Simulation summary

cubic HfO₂ [Fm3̄m, No. 225], at 12 GPa
functional: DFT (PBEsol)
calculated smallest direct gap: 3.887 eV
experiment: HfO2 (monoclinic, P21/c) at ambient pressure: smallest direct gap = 5.61 eV (powder, 300 K, diffuse reflectance)

T′-La2CuO4 [I4/mmm], +1.5% uniaxial strain along [100]
functional: DFT (PBEsol)
energy relative to the unstrained cell: 1.370 meV/atom
uniaxial stress, positive in tension: 2.243 GPa

AgBiO₂ [C2/c, No. 15]
functional: DFT (r2SCAN)
lowest optical phonon at the zone centre (negative if imaginary): 38.21 cm⁻¹

ilmenite TiFeO3 [R-3], +2.25% shear strain between [1-100] and [0001]
functional: DFT (PBEsol)
magnetic moment: 0.8 μB/atom